A (1 1 0) slab of Cu (7.5 Å film) was studied in PBEsol (remark: doubtful), where its density of states within about 0.2 eV of the Fermi level equals 0.344 states/eV per atom.

ScCuS2 in P3m1 was studied in PBE, where its volume equals 18.4 Å³/atom. As measured, it has a volume of 18.40 Å³/atom (diffraction).

Within LDA, the (110) surface of Co in Fm-3m (5.0 Å film) is found to have a net moment of 1.70 μB/atom.

Within LDA, P incorporated on the Se sublattice (P_Se) in VTl3Se4 in I-43m (1 in 16) (remark: doubtful: it includes the strain energy of another functional's geometry) is found to have a substitution energy of 2.16 eV.

Within SCAN, I incorporated on the Se sublattice (ISe) (next to 1 Bi and 2 Sb) in a sheet of BiSbSe2Te (1 in 8) (remark: doubtful) is found to have a work function of 4.67 eV.

Within PBE0, neutral antisite Cd on the Mg sublattice (CdMg) (site 3 of 4) in CdMg4Se5 in Cm (30-atom cell) is found to have a calculated widest gap near the Fermi level of 3.316 eV and a calculated gap between filled and empty levels of 3.316 eV.

A (1 1 0) slab of cubic BAs (21.9 Å film) was studied in PBE+D3(BJ), where its electron affinity equals 4.70 eV.

Within PBE, a (11-20) slab of VScC2 in R-3m (4.6 Å film) is found to have a density of states within about 0.2 eV of the Fermi level of 0.580 states/eV per atom.